Computed values

crystal	symmetry	functional	result	expt.
FeCr2S4	C2/m	hybrid DFT (HSE06)	calculated minimum direct band gap 1.93 eV	-
rhombohedral BiAlO3	R3c	hybrid DFT (HSE06)	calculated minimum direct band gap 4.22 eV; calculated electronic band gap Eg with SOC included 3.82 eV; density 8.49 g/cc; energy relative to the most stable decomposition products 70 meV atom⁻¹	density 8.201 g/cm³ (perovskite, from unit-cell volume)
beta-gallium(III) selenide	-	r²SCAN+rVV10	calculated minimum direct band gap 1.58 eV	band gap 1.98 eV (β, 300 K, electrical)
monoclinic ordered CdSnSb1.5P0.5	C2	HSEsol	calculated minimum direct band gap 0.38 eV; calculated electronic band gap Eg with SOC included 0.23 eV; density 5.72 g/cc; energy relative to the most stable decomposition products 18 meV atom⁻¹	-
rhombohedral CaZrN2	R-3m	hybrid DFT (HSE06)	calculated minimum direct band gap 2.13 eV	-
orthorhombic MgCd2Se2S	Cmc21	hybrid DFT (HSE06)	calculated minimum direct band gap 2.41 eV; density 4.53 g/cc; energy relative to the most stable decomposition products 32 meV atom⁻¹	-
zircon-type lanthanum vanadate	-	HSE06+D3	calculated minimum direct band gap 4.73 eV; density 4.76 g/cc	-
monoclinic Sc2SeS2	C2/m	hybrid DFT (HSE06)	calculated minimum direct band gap 2.28 eV	-
orthorhombic SrCa2CdO4	Cmmm	hybrid DFT (HSE06)	calculated minimum direct band gap 4.56 eV	-
rhombohedral ordered ZnTe0.5Se0.5	R3m	HSE06+D3	calculated minimum direct band gap 1.58 eV; density 5.64 g/cc; energy relative to the most stable decomposition products 30 meV atom⁻¹	ZnTe0.5Se0.5 (alloy, F-43m): band gap 2.12 eV
monoclinic SrB2S4	P21/c	hybrid DFT (HSE06)	calculated minimum direct band gap 3.82 eV	-
monoclinic Ti3SnO8	P2	hybrid DFT (HSE06)	calculated minimum direct band gap 4.20 eV	-
cubic manganese chromite	Fd-3m	hybrid DFT (HSE06)	calculated minimum direct band gap 4.19 eV	band gap 2.5 eV (single crystal, 10 K, optical conductivity onset from reflectivity)
tetragonal ZnBeTe2	I-42d	DFT (r2SCAN)	calculated minimum direct band gap 2.46 eV	-
Cd2SiO4	R-3	DFT (r2SCAN)	calculated minimum direct band gap 2.29 eV; calculated electronic band gap Eg with SOC included 2.29 eV	-
tetragonal ordered ZnSn0.5Ge0.5As2	I-4	DFT (r2SCAN)	calculated minimum direct band gap 0.48 eV	-